crystal	space group	case	theory	remark	result	experiment
InGa3Te2Se2	P3m1	-	SevenNet-0+D3(BJ) (machine-learned potential)	-	shear modulus (VRH average) 10.22 GPa; polycrystalline Young's modulus (Hill) 26.99 GPa; elastic modulus C11 55.19 GPa; elastic modulus C12 24.94 GPa; elastic modulus C13 11.19 GPa; elastic modulus C33 33.53 GPa	-
ZnS	P6_422	-	PBEsol	-	calculated smallest direct gap 1.429 eV	ZnS (sphalerite, F-43m): band gap = 3.6 eV
FeZnAsCl	Cm	-	PBE+D3(BJ)	-	calculated electronic band gap 0.00 eV	-
PtCoGeSi	Pm	-	PBE	-	density of states within about 0.2 eV of the Fermi energy 0.306 states/eV per atom	-
Nb3MoS2Se6	P3m1	-	rev-vdW-DF2	-	theoretical density 6.023 g/cm³; mean nearest-neighbor separation 2.548 angstrom; a 3.377 angstrom; unit cell dimension c 25.48 angstrom; mean Nb-site bond distance (CN = 6) 2.576 angstrom	-
ordered Ge0.25Si0.75	P-4m2	+3% biaxial strain parallel to (100), zero out-of-plane strain	MACE-MPA-0 (machine-learned potential)	without LO-TO splitting	highest Γ-point phonon frequency 373 cm⁻¹	Ge0.25Si0.75 (diamond-type random alloy, Fd-3m): highest zone-centre phonon = 502 cm⁻¹ (film, 300 K, Raman scattering)
rock salt AgCl	Fm-3m	+3% biaxial strain parallel to (110), zero out-of-plane strain	GW (G0W0 from PBE)	-	calculated smallest direct gap 4.228 eV	unstrained AgCl (Fm-3m): smallest direct gap = 5.15 eV
TiSiO4	I-4	-	PBE+U	-	hole effective mass (harmonic mean over directions) 2.485 m_e; shear modulus (VRH average) 12.31 GPa; polycrystalline Young's modulus (Hill) 24.69 GPa; elastic modulus C11 33.55 GPa; elastic modulus C12 -19.21 GPa	-
LiGaSSe	I2_12_12_1	-	PBE	-	electron effective mass 0.29 m_e	-
Al6P2NAs3	P31m	-	HSE06+D3(BJ)	-	calculated smallest direct gap 1.462 eV	-
WTe2	-	atomically thin sheet	LAK	-	ionization potential 4.68 eV	-
AuAg3Sn4	C2/m	-	PET-OMat-S (machine-learned potential)	doubtful: it relaxed to a cell whose proportions differ from the given one's by over 8%	lowest ω_opt(Γ) (< 0 if imaginary) 40.70 cm⁻¹	-